When InAsO3 (Pnma) is calculated with HSEsol, the calculated minimum direct energy gap is 3.52 eV, the D_calc is 6.52 g/cm^3 and the formation energy ΔEcp relative to the most competing phases is 48 meV atom⁻¹.

We ran HSE06 on monoclinic Cu₂Nb₈O₂₁ (C2/m) and found that its calculated minimum direct energy gap is 2.14 eV and its calculated Eg (with SOC) is 2.10 eV. Measurements on it find a band gap of 1.65 eV (powder, UV-vis diffuse reflectance).

When trigonal Ga₂Mg₂S₃Se₂ (P-3m1) is calculated with HSE06, the calculated minimum direct energy gap is 2.47 eV.

When monoclinic O₈Pb₂Ti₃ (C2/m) is calculated with HSE06, the calculated minimum direct energy gap is 3.34 eV, the calculated Eg (with SOC) is 3.05 eV, the D_calc is 6.18 g/cm^3 and the formation energy ΔEcp relative to the most competing phases is 13 meV atom⁻¹.

When monoclinic GaLuO₄Zn (P2/m) is calculated with r2SCANh, the calculated minimum direct energy gap is 3.81 eV, the calculated Eg (with SOC) is 3.56 eV, the D_calc is 7.48 g/cm^3 and the formation energy ΔEcp relative to the most competing phases is 33 meV atom⁻¹.

We ran HSE06 on orthorhombic caesium difluorophosphate (Pnma) and found that its calculated minimum direct energy gap is 7.29 eV and its calculated Eg (with SOC) is 7.26 eV.

When orthorhombic ordered ZnSe₀.₂₅S₀.₇₅ (Pmn2₁) is calculated with HSE06, the calculated minimum direct energy gap is 3.21 eV.

When orthorhombic barium digermanate (Cmce) is calculated with HSE06, the calculated minimum direct energy gap is 3.98 eV.

When triclinic B₂O₅Pb₂ (P1) is calculated with HSE06, the calculated minimum direct energy gap is 3.98 eV, the calculated Eg (with SOC) is 3.71 eV, the D_calc is 6.93 g/cm^3 and the formation energy ΔEcp relative to the most competing phases is -7 meV atom⁻¹.

We ran r2SCANh on tetragonal Dy₂Mo₃O₁₂ (P-42₁m) (remark: 4f levels left out) and found that its calculated minimum direct energy gap is 4.89 eV and its calculated Eg (with SOC) is 4.86 eV.

When SrMg3GeN4 (Cm) is calculated with r2SCANh, the calculated minimum direct energy gap is 2.45 eV, the calculated Eg (with SOC) is 2.43 eV, the D_calc is 4.10 g/cm^3 and the formation energy ΔEcp relative to the most competing phases is 69 meV atom⁻¹.

We ran HSE06 on PdSO4 (C2/c) and found that its calculated minimum direct energy gap is 3.15 eV.

When hexagonal lithium zinc antimonide (P6₃mc) is calculated with HSE06, the calculated minimum direct energy gap is 1.06 eV.

When B3 aluminium antimonide is calculated with HSE06, the calculated minimum direct energy gap is 2.25 eV, the D_calc is 4.20 g/cm^3 and the formation energy ΔEcp relative to the most competing phases is -289 meV atom⁻¹. When it is measured, the smallest direct gap is 2.3 eV (300 K) and the density is 4.28 g/cm³.

We ran HSEsol on tetragonal Ag₂CuPTe₄ (I-4) and found that its calculated minimum direct energy gap is 0.67 eV, its calculated Eg (with SOC) is 0.45 eV, its D_calc is 6.14 g/cm^3 and its formation energy ΔEcp relative to the most competing phases is 56 meV atom⁻¹.

We ran HSE06 on rhombohedral As₂SeTe₂ (R-3m) and found that its calculated minimum direct energy gap is 0.75 eV.

When monoclinic Cu₂In₂STe₃ (C2) is calculated with HSE06, the calculated minimum direct energy gap is 1.02 eV, the calculated Eg (with SOC) is 0.86 eV, the D_calc is 5.70 g/cm^3 and the formation energy ΔEcp relative to the most competing phases is 22 meV atom⁻¹.

We ran HSE06 on X2 phase yttrium oxyorthosilicate and found that its calculated minimum direct energy gap is 6.48 eV, its calculated Eg (with SOC) is 6.48 eV, its D_calc is 4.41 g/cm^3 and its formation energy ΔEcp relative to the most competing phases is -34 meV atom⁻¹. When Y2SiO5 (C2/c) is measured, the optical gap is 6.69 eV (8 K) and the density is 4.44 g/cm³ (single crystal, X-ray density, X-ray diffraction).

When cubic CaO₄Y₂ (Fd-3m) is calculated with HSE06, the calculated minimum direct energy gap is 5.93 eV.

When orthorhombic AlIn₂N₃ (Cmc2₁) is calculated with HSE06, the calculated minimum direct energy gap is 2.10 eV, the D_calc is 6.12 g/cm^3 and the formation energy ΔEcp relative to the most competing phases is 63 meV atom⁻¹.

We ran r2SCANh on monoclinic Nb₆O₁₆Sr (Cm) and found that its calculated minimum direct energy gap is 4.18 eV, its calculated Eg (with SOC) is 3.49 eV, its D_calc is 5.03 g/cm^3 and its formation energy ΔEcp relative to the most competing phases is 13 meV atom⁻¹.

When rhombohedral BrCa₂P (R-3m) is calculated with HSE06, the calculated minimum direct energy gap is 2.65 eV.

When scheelite-type barium tungsten oxide (I4₁/a) is calculated with HSE06, the calculated minimum direct energy gap is 6.35 eV.

We ran HSE06 on orthorhombic MgO₅Sn₂ (Cmcm) and found that its calculated minimum direct energy gap is 3.84 eV, its calculated Eg (with SOC) is 3.67 eV, its D_calc is 5.49 g/cm^3 and its formation energy ΔEcp relative to the most competing phases is 46 meV atom⁻¹.